cubic Li<sub>3</sub>Tl [Fm-3m], external pressure of 4.5 GPa by SCAN => average volume per atom 15.6 A^3/atom [measured: Li3Tl (Fm-3m) at ambient pressure: volume 18.55 Å³/atom (diffraction)]